In experiments on RuSb2 (Pnnm), the formation enthalpy is -50.39 kJ/mol (powder, high-temperature direct synthesis calorimetry). According to SCAN+rVV10, marcasite-type RuSb2 has a heat of formation of -0.31 eV per atom.
According to LDA, ordered AlP0.25As0.75 (Amm2) has an electron effective mass m* of 0.36 m₀.
At the PBEsol level, Sr2CuZn (R3m) (at the lattice parameters of Sr2PtZn) shows a lowest optical phonon frequency at Γ (imaginary shown as negative) of 68.60 1/cm.
At the HSE06 level, Cu2Ge (Fm-3m) shows a near-Fermi-level density of states (DOS, window half-width ≈ 0.2 eV) of 0.318 states/eV per atom and an average electron speed at the Fermi level of 12.43 10⁵ m/s.
At the PBEsol level, Sc2TiGeC (P4/mmm) shows a K_0 of 127 GPa.
At the PET-OMat-S (machine-learned potential) level, CaAgZnSi2 (I-4m2) ((001) biaxial strain, ε = +3%) shows an E_strained − E_unstrained of 12.30 meV/atom and a mean in-plane normal stress in the tension-positive convention of 3.353 GPa.
According to DSH, K2Ba2BiSb (P-4m2) (-0.75% biaxial strain in the (100) plane) has a calculated energy gap of 1.89 eV.
At the r²SCAN level, MgZnGeS4 (I-4) (+2.4% uniaxial strain along [110]) shows an atomic volume of 22.0 Å^3/atom.
At the r²SCAN level, Rb4AuI2Cl (P2/m) shows a density ρ of 3.852 g/cm^3, an average distance from each atom to its closest neighbor of 3.478 angstrom, an a-axis lattice constant of 8.683 angstrom, a unit cell dimension b of 5.008 angstrom, a c-axis lattice parameter of 8.702 angstrom and a β (conventional cell) of 109.4 deg.
At the r²SCAN level, Mn2Co3Tl (Cmmm) (at the lattice parameters of Mn2Co3Al) (remark: without LO-TO splitting) shows a highest optical phonon frequency at Γ of 369 1/cm.
In experiments on SnS2 (P-3m1), the thermal conductivity is 3.45 W/(m K) (nanostructure, 16 nm, in the basal plane, 295 K, microfabricated thermoelectric measurement platform). According to PET-OMat-S (machine-learned potential), SnS2 (Fd-3m) has a lattice thermal conductivity (κ_xx + κ_yy + κ_zz)/3 at 300 K of 5.120 W/m-K and an average κ_L at 300 K (isotopically pure) of 5.208 W/m-K.
According to PBEsol, Fr2Na3Br2Cl3 (Cm) has a K_0 of 18 GPa.
According to PBEsol, HfZr3Sn2N2 (P3m1) has an elastic tensor component C33 of 265.4 GPa, an elastic tensor component C44 of 96.47 GPa, a Poisson's ratio ν_H in the Hill approximation of 0.281, a longitudinal wave velocity of the polycrystalline aggregate of 5.393 km/s, a transverse wave speed c_T in a polycrystalline solid of 2.974 km/s and a Debye temperature (elastic) of 385.9 K.
At the r²SCAN level, RbMgTlF4 (I4mm) ((001) biaxial strain, ε = -1.2%) shows an E_strained − E_unstrained of 1.616 meV/atom and a mean in-plane normal stress in the tension-positive convention of -1.345 GPa.
Experimentally, TiN (Fm-3m) has a volume of 9.51 Å³/atom (diffraction). According to r²SCAN, TiN (P63/mmc) (started as wurtzite) has an atomic volume of 11.1 Å^3/atom.
According to PBEsol, Pd3Au (I4/mmm) (P = 4 GPa) has a lowest optical phonon frequency at Γ (imaginary shown as negative) of 134.5 1/cm.
In experiments on unstrained CdTe (F-43m), the highest zone-centre phonon is 141 cm⁻¹ (Raman scattering). According to PBEsol, CdTe (shear strain of +3.38% between the [001] and [110] directions) (remark: without LO-TO splitting) has a highest optical phonon frequency at Γ of 142 1/cm.
According to PET-OMat-S (machine-learned potential), ThCr2Si2-type SrCo2Si2 (remark: without LO-TO splitting) has a highest optical phonon frequency at Γ of 382 1/cm.
At the r2SCAN+SOC level, ZrTi3Ta4Si4 (I4mm) shows a heat of formation of -0.59 eV per atom.
At the r²SCAN level, Co4NiPtGa6 (I4/mmm) (P = 5 GPa) shows a near-Fermi-level density of states (DOS, window half-width ≈ 0.4 eV) of 0.364 states/eV per atom.
According to rSCAN, LaAuZn2Si (Imm2) has a near-Fermi-level density of states (DOS, window half-width ≈ 0.2 eV) of 0.335 states/eV per atom.
At the SevenNet-l3i5 (machine-learned potential) level, LuInNb2O8 (Cm) shows an atomic volume of 15.0 Å^3/atom.
According to HSE06, ordered Mg0.25Cd0.75O (P-4m2) has a calculated E_g (direct) of 1.353 eV.
According to HISS, CuPbGeAs3 (P1) has an atomic volume of 24.1 Å^3/atom.